According to PBE, ZrTiCr2N4 (space group P4/mmm) (2 + 2 superlattice) has a formation energy of -1.0 eV/atom.
According to r2SCAN+D3(BJ), 1T-SnSSe has an elastic modulus C44 of 9.11 GPa and a polycrystalline Poisson's ratio ν (Hill average) of 0.241.
At the LDA (VWN) level, a 2D form of SnSeTe (2L, parallel, top-layer Te over bottom-layer Sn) shows a density of states within about 0.2 eV of the Fermi energy of 0.434 states/eV per atom.
At the PBE+D3(BJ) level, a 2D form of Ga2SeS (180°-twisted bilayer with S in the hollow position) shows an interlayer binding energy Eb of the two sheets of 0.291 J m⁻².
According to PW91, a 2D form of CoTe2 (cobalt ditelluride) (parallel bilayer, Te-on-Te stacking) has a calculated bandgap of 0.0 eV.
At the PBE level, orthorhombic palladium monogermanide shows a mean atomic volume of 17 Å^3/atom. In the lab, it shows a volume of 15.75 Å³/atom (diffraction).
At the revTPSS level, TaMoW6 (space group R-3m) (1 + 1 superlattice) shows a density of states within about 0.4 eV of the Fermi energy of 0.431 states/eV per atom.
At the PET-OMAD-S (machine-learned potential) level, tetragonal SrAl4 (space group #139) shows a mean atomic volume of 22 Å^3/atom.
According to r²SCAN, cubic LAO (space group #221) has a mean atomic volume of 11 Å^3/atom. As measured, it has a volume of 11.08 Å³/atom (diffraction).
At the PBE level, trigonal Cu6GaSn (space group #164) (2/2 superlattice) shows a formation energy of 0.0 eV/atom.
According to HSE06, a sheet of NiClBr (remark: doubtful) has an ionization energy of 7.2 eV.
According to CHGNet 0.3.0 (machine-learned potential), orthorhombic InAl3As2P2 (space group #38) (1/1 superlattice) has a mean atomic volume of 23 Å^3/atom.
At the PBE level, CuIr (space group P4/mmm) (1 + 1 superlattice) shows a formation energy of 0.3 eV/atom.
According to PBEsol, orthorhombic MnFeCoNi (space group #59) (1/1 superlattice) has a net magnetization of 1.9 μB/atom. As measured, MnFeCoNi (fcc, Fm-3m) has a saturation moment per atom of 0.19 μB (as-cast, not at 0 K).
According to PBE+D3(BJ), a 2D form of GaSe (gallium(II) selenide) (180°-twisted bilayer with Se in the hollow position) has a CBM depth below vacuum of 4.0 eV.
At the optB86b-vdW level, trigonal In3GaTeSeS2 (space group #156) (2/2 superlattice) (remark: doubtful: it includes the strain energy of another functional's geometry) shows a formation energy of -0.5 eV/atom.
At the r²SCAN level, orthorhombic InGaPAs (space group #25) (1/1 superlattice) shows a theoretical density of 4.988 g cm⁻³, an avg. NN distance rNN of 2.458 Å, a lattice parameter a of 4.065 Å, a cell length b of 4.091 Å, a length of lattice vector c of 5.815 Å and an average bond length from In to its 4 closest atoms of 2.576 Å.
According to LDA, a 2D form of Sb2SeTe2 (double layer, no relative rotation, selenium above deeper-lying tellurium) (remark: doubtful) has an ionization energy of 4.5 eV.
According to PET-OMAD-S (machine-learned potential), trigonal HfMoN2 (space group #164) has a mean atomic volume of 11 Å^3/atom.
According to r2SCAN+rVV10, orthorhombic Nb2MoWS2Se6 (space group #25) (1/1 superlattice) has a formation energy of -0.9 eV/atom.
According to PBE+D3(BJ), a 2D form of GaS (gallium(II) sulfide) (parallel bilayer, S-on-S stacking) has an ionization energy of 6.1 eV.
At the r2SCAN+D3(BJ) level, a sheet of InGaSe2 (remark: doubtful) shows an ionization energy of 6.1 eV.
At the PET-OMat-S (machine-learned potential) level, orthorhombic Ca2Mg2As2IBr (space group #25) (2/2 superlattice) shows a mean atomic volume of 35 Å^3/atom.
According to HSE06, monoclinic LiCuClBr (space group #6) (1/1 superlattice) has a calculated bandgap of 2.6 eV.